Simulation summary

We ran r2SCAN on Tm3Cu4Ge4 in Immm and found that its volume per atom is 16.9 Å³ per atom. Measurements on Tm3Cu4Ge4 (Immm) find a volume of 17.05 Å³/atom (diffraction). When ordered CdGe0.5Si0.5P2 in I-4 is calculated with r2SCAN+rVV10, the volume per atom is 21.6 Å³ per atom. When Fe2Co3Ga in P-3m1 is calculated with PBEsol, the volume per atom is 11.1 Å³ per atom. When A15 Mo3Os in Pm-3n is calculated with PBEsol, the volume per atom is 15.1 Å³ per atom. In the lab, Mo3Os (Pm-3n) shows a volume of 15.34 Å³/atom (diffraction). When VW7Se16 in P-6m2 is calculated with r2SCAN+rVV10, the volume per atom is 20.5 Å³ per atom. When SrZnAs2O7 in P21/c is calculated with HSE06, the volume per atom is 14.0 Å³ per atom. We ran r2SCAN on Sr6BeSi6O18 in P1 and found that its volume per atom is 14.3 Å³ per atom. When BaGeTeO6 in P-6c2 is calculated with r2SCAN, the volume per atom is 14.7 Å³ per atom. We ran r2SCAN0 on Ag8Bi7ScF32 in I4/mmm and found that its volume per atom is 14.7 Å³ per atom. We ran r2SCAN on PdIrO4 in P2/m (without spin polarization) and found that its volume per atom is 10.6 Å³ per atom. When Ti15Sb in P-6m2 (without spin polarization) is calculated with r2SCAN, the volume per atom is 17.4 Å³ per atom. When Sc2Zr8O19 in P-4m2 is calculated with r2SCAN, the volume per atom is 11.4 Å³ per atom. When TbPd5Al2 in I4/mmm is calculated with r2SCAN, the volume per atom is 15.7 Å³ per atom. When Ag16Be7NiGe8S32 in C2 is calculated with r2SCAN, the volume per atom is 19.9 Å³ per atom. When Ca3Pt2Ga in Fd-3m is calculated with PBEsol, the volume per atom is 21.7 Å³ per atom. We ran r2SCAN on Sr2PtAs2 in Cmc21 and found that its volume per atom is 25.7 Å³ per atom. When NbIrGe in Pnma is calculated with LDA, the volume per atom is 15.1 Å³ per atom. Experiment gives NbIrGe (Pnma) a volume of 15.52 Å³/atom (diffraction). We ran r2SCAN on La3Zn3Si2 in Cmcm and found that its volume per atom is 24.1 Å³ per atom. We ran r2SCAN+rVV10 on TbSnGe in Cmcm and found that its volume per atom is 23.5 Å³ per atom. We ran r2SCAN+rVV10 on Hg3Cd8FeTe12 in P1 and found that its volume per atom is 34.0 Å³ per atom. When Sr2CdAs2 in Cmc21 is calculated with r2SCAN, the volume per atom is 29.0 Å³ per atom. When it is measured, the volume is 28.52 Å³/atom (150 K, diffraction). When Mg2Pd5Pt4 in P-1 is calculated with revTPSS, the volume per atom is 14.9 Å³ per atom. We ran optB86b-vdW on Pt17BO36 in P-3m1 and found that its volume per atom is 11.6 Å³ per atom. When BaZrTeO6 in P-31c is calculated with r2SCAN, the volume per atom is 16.2 Å³ per atom.